According to PET-OMAD-S (machine-learned potential), KHgAs (space group P63/mmc) has a bulk modulus of 29 GPa. According to PBE, Ba4S3O (space group No. 221) (remark: doubtful: it includes the strain energy of another functional's geometry) has an energy of mixing from BaS and BaO in the Fm-3m structure of 124.3 meV/atom. At the PBEsol level, B3 beryllium telluride (-1.6% biaxial strain in the (001) plane) shows a calculated band gap of 1.61 eV. In experiments on unstrained BeTe (zinc blende, F-43m), the band gap is 2.8 eV (300 K, indirect, optical reflection). At the PBEsol level, WNb2 (space group No. 164) shows a density of states within about 0.2 eV of the Fermi level of 0.889 states/eV per atom, a mean Fermi velocity of 5.034 10⁵ m/s, a Drude plasma energy (mean over directions) of 7.851 eV, a Drude plasma energy (in the basal plane) of 7.770 eV, a Drude plasma energy (along c) of 8.010 eV and a resistivity times mean free path, ρλ (mean over directions) of 5.875 10⁻¹⁶ Ω m². At the AM05 level, zinc-blende cadmium selenide (space group No. 216) shows an energy relative to the wurtzite structure of -1.28 meV/atom. According to PET-OMAD-S (machine-learned potential), CsCl-type ScCd has a Poisson's ratio (Hill average) of 0.313, a longitudinal speed of sound in a polycrystal of 4.209 km/s, a transverse speed of sound in a polycrystal of 2.196 km/s and an elastic Debye temperature of 264.6 K. At the GW (G₀W₀@LDA) level, ordered Ge0.25Si0.75 (space group No. 115) shows a calculated smallest direct gap of 1.094 eV. At the SCAN level, LaPb3 (space group Pm-3m) shows a formation energy of -0.65 eV per atom. Measurements on it find a formation enthalpy of -229.3 kJ/mol (300 K, direct isoperibol calorimetry).